Computed values

When monoclinic Cl4 Cs1 In1 K2 in P2/m is calculated with r2SCAN+rVV10, the average volume per atom is 33.3 Å³ per atom. We ran HSE06+D3(BJ) on NbSnS4 in C2/m and found that its average volume per atom is 20.4 Å³ per atom. When tetragonal Ge1 O8 Ti3 in P-4m2 is calculated with rigid-ion Morse (force field), the average volume per atom is 11.1 Å³ per atom. We ran optB88-vdW on cubic indium(II) sulfide (InS) in F-43m and found that its average volume per atom is 31.1 Å³ per atom. In the lab, InS (Pnnm) shows a volume of 23.29 Å³/atom (diffraction). When triclinic Ag1 In1 P2 S1 Se5 in P1 is calculated with SevenNet-0+D3(BJ) (machine-learned potential), the average volume per atom is 23.1 Å³ per atom. When PtCd in P4/mmm is calculated with PET-MAD-S 1.6 (machine-learned potential), the average volume per atom is 17.1 Å³ per atom. When ZrHfSe4 in C2/m is calculated with rVV10, the average volume per atom is 25.9 Å³ per atom. We ran MS0 on monoclinic La1 Na1 S4 Sr2 in P2/m and found that its average volume per atom is 26.5 Å³ per atom. When In2Ga3As4Sb in R3m is calculated with HSE, the average volume per atom is 26.4 Å³ per atom. We ran GFN1-xTB (tight binding) on rhombohedral Al1 As3 Ga3 P1 in R3m (at a pressure of 4 GPa) and found that its average volume per atom is 21.7 Å³ per atom. We ran PET-OMat-S (machine-learned potential) on triclinic Hf1 O6 Ti1 W1 in P1 and found that its average volume per atom is 20.7 Å³ per atom. We ran GGA-PBEsol on orthorhombic C1 N1 in Pnnm (+1.6% isotropic strain within the (010) plane) and found that its average volume per atom is 6.3 Å³ per atom. When monoclinic O1 S3 Si2 in C2 (+1% isotropic strain within the (010) plane) is calculated with HSE, the average volume per atom is 21.2 Å³ per atom. When monoclinic Pt5 Rh1 in C2/m is calculated with r²SCAN, the average volume per atom is 15.0 Å³ per atom. We ran r²SCAN on orthorhombic La3 Si1 Zn2 in Cmmm and found that its average volume per atom is 26.3 Å³ per atom. When monoclinic Pb5 S3 Se2 in C2/m is calculated with PET-OMAD-S (machine-learned potential), the average volume per atom is 26.8 Å³ per atom. When orthorhombic Ca1 Fe1 Ge2 Ir1 in F222 is calculated with GGA-PBEsol (remark: doubtful: it relaxed to a cell whose proportions differ from the given one's by over 8%), the average volume per atom is 16.9 Å³ per atom. When cubic Ba1 O6 Pd1 Sr1 Zr1 in F-43m is calculated with GGA-PBEsol, the average volume per atom is 13.1 Å³ per atom. We ran LDA on trigonal In1 O6 Sb1 Te1 in P312 (remark: doubtful: it relaxed to a cell whose proportions differ from the given one's by over 8%) and found that its average volume per atom is 15.3 Å³ per atom. We ran LDA on tetragonal Bi1 O1 S2 Sb1 in P4/nmm (+3% isotropic strain within the (001) plane) and found that its average volume per atom is 20.8 Å³ per atom. We ran PET-OMat-S (machine-learned potential) on rhombohedral Si3 Sn1 in R3m and found that its average volume per atom is 23.9 Å³ per atom. We ran GGA-PBEsol on rhombohedral Al1 Ga1 O4 Zn1 in R3m and found that its average volume per atom is 10.3 Å³ per atom. We ran MACE-MPA-0 (machine-learned potential) on B8 magnesium telluride (+3% isotropic strain within the (11-20) plane) and found that its average volume per atom is 27.6 Å³ per atom. In experiments on unstrained MgTe (P63mc), the volume is 32.42 Å³/atom (diffraction). When cubic Ag3 K1 Se4 Zr1 in P-43m (-0.8% strain applied along the [110] axis) is calculated with LDA, the average volume per atom is 27.9 Å³ per atom.